DFT results

PdAgS4 in P2/c by r²SCAN => volume 20.0 Å³ per atom
triclinic copper tungstate in P1̄ by HSE (remark: not the ground state) => volume 11.4 Å³ per atom [experiment: volume 11.02 Å³/atom (diffraction)]
α-NbPt₃ by r²SCAN => volume 15.6 Å³ per atom [experiment: NbPt3 (P21/m): volume 15.35 Å³/atom (diffraction)]
ScGa3Al3N7 in Cm by MACE-MPA-0 (machine-learned potential) => volume 11.6 Å³ per atom